Co2O7SnW in No. 8 by PBEsol → maximum site-projected spin moment 2.480 μB
PbS2Zn in No. 187 by rev-vdW-DF2 → heat of formation -0.50 eV/atom
NbSSe in No. 156, on the lattice of MoSSe by HSE03 → calculated VBM–CBM gap 0.00 eV
β-tridymite O2Si, +1.6% biaxial strain in the (10-10) plane, other dimensions held by r²SCAN → electron effective mass 0.59 m0 [lab value: O2Si (amorphous): electron mass 0.5 m_e (film, tunnelling effective mass, thermally grown thin oxide, Fowler-Nordheim tunnelling)]
NaO2V in No. 166, +1.5% biaxial strain in the (001) plane by r²SCAN (remark: not the ground state) → maximum site-projected spin moment 1.852 μB [lab value: unstrained NaO2V (C2/m): ordered moment 0.98 μB (powder, for V)]
CdMg3 in No. 221, +2.4% uniaxial strain along [001] by RPBE → volume 22.9 Å³/atom
N3TaW2 in No. 187, +2% biaxial strain in the (0001) plane by PET-OMAD-S (machine-learned potential) → elastic strain energy 13.24 meV atom⁻¹, average in-plane stress (tensile positive) 10.14 GPa
MoN2W in No. 44 by PBE → volume 10.3 Å³/atom
CdS in No. 187 by LDA → heat of formation -0.39 eV/atom [lab value: CdS (wurtzite, P63mc): formation enthalpy -144.3 kJ/mol, or -0.7478 eV/atom (298 K)]
Al3InSb4 in No. 25, on the lattice of GaAl3Sb4 by r²SCAN → average nearest-neighbor distance 2.671 angstrom, average distance from the In site to its 5 nearest neighbors 2.870 angstrom
CdTe, -1.5% uniaxial strain along [111] by PET-MAD-S 1.6 (machine-learned potential) → elastic strain energy 1.026 meV atom⁻¹, longitudinal stress in uniaxial tension (+) or compression (−) -0.638 GPa
A15 V3Ga in Pm-3n by PBE → net magnetic moment μ 0.14 μB per atom
L10 AuPd by PBE → ρ_calc 15.22 g cm⁻³, average nearest-neighbor distance 2.857 angstrom, lattice parameter along the a axis 2.868 angstrom, cell parameter along the c axis 4.025 angstrom, average distance from the Pd site to its 12 nearest neighbors 2.861 angstrom
VC in P-6m2 by GFN1-xTB (tight binding) → ΔE relative to the B1 phase 216.3 meV atom⁻¹
K2MnNiO3 in No. 19 by r²SCAN → calculated band gap on the k-point mesh, which may exceed the true gap (0 if below 0.1 eV) 0.78 eV
HfO8Zr3 in No. 111, -1% biaxial strain in the (110) plane by HSE06 → calculated VBM–CBM gap 5.77 eV
HgPbSe2 in No. 156 by rev-vdW-DF2 (remark: doubtful) → electron effective mass 0.36 m0
AgAuCu2 in No. 156 by PBE+D3(BJ) → DOS within ~0.2 eV of E_F 0.297 states/eV per atom, ⟨v_F⟩ 10.80 10⁵ m/s
NiSb2Tl in No. 115 by revPBE → DOS within ~0.2 eV of E_F 0.424 states/eV per atom, ⟨v_F⟩ 4.389 10⁵ m/s
Zr3TiZn8 in R3m, +0.75% uniaxial strain along [0001] by r²SCAN → DOS within ~0.4 eV of E_F 0.968 states/eV per atom, elastic strain energy 0.355 meV atom⁻¹, longitudinal stress in uniaxial tension (+) or compression (−) 1.128 GPa
CoMnNi3Pd3 in No. 115, +1.5% biaxial strain in the (100) plane by PW91 → net magnetic moment μ 1.06 μB per atom
CdZnSnO4 in Pmc21, at 8 GPa by PW91 → calculated E_g^dir 0.828 eV
O4ScTa in No. 36 by PBE → volume 13.1 Å³/atom
CSn7 in No. 215 by PBEsol → DOS within ~0.2 eV of E_F 0.342 states/eV per atom